Calculated properties

When Si5GeN8 in No. 9 ((001) plane strained biaxially by +2%) is calculated with CHGNet 0.3.0 (machine-learned potential), the average volume per atom is 11.3 Å³ per atom.

When V2TaZrN4 in No. 166 is calculated with PET-OMAD-S (machine-learned potential), the Hill shear modulus is 105.1 GPa, the Young's modulus (Voigt–Reuss–Hill average) is 280.2 GPa, the C11 is 404.7 GPa, the C12 is 183.8 GPa, the C13 is 250.1 GPa and the C33 is 344.0 GPa.

We ran MACE-MPA-0+D3(BJ) (machine-learned potential) on HfSi2O6 in No. 21 (under uniaxial strain of +2% in the [010] direction, other dimensions fixed) and found that its strain energy per atom is 2.830 meV/atom and its uniaxial normal stress (compression negative) is 2.718 GPa.

We ran PET-MAD-S 1.6 (machine-learned potential) on HgZn3Te4 in Amm2 (-1% uniaxial strain along [010]) and found that its average volume per atom is 30.1 Å³ per atom.

We ran EAM (force field) on CuNiCo10 in No. 156 ((0001) plane strained biaxially by -1.6%) and found that its strain energy per atom is 6.610 meV/atom and its mean in-plane stress σ∥ (positive = tensile) is -6.206 GPa.

We ran GGA-PBEsol on ScCsBr3 in No. 194 and found that its average DOS within approximately ±0.2 eV of the Fermi level is 0.446 states/eV per atom.

Experiment gives unstrained HfSe2 (P-3m1) a band gap of 1.0 eV (295 K, scanning tunnelling spectroscopy). We ran HSE03 on 1T-HfSe2 in No. 164 ((0001) plane strained biaxially by -1.5%) and found that its theoretical bandgap energy is 0.52 eV.

When La2ZnVO6 in P4/mmm is calculated with GGA-PBEsol, the average DOS within approximately ±0.2 eV of the Fermi level is 0.298 states/eV per atom, the near-EF spin polarization is 75.71 % and the highest spin magnetic moment among all atomic sites is 0.756 Bohr magnetons.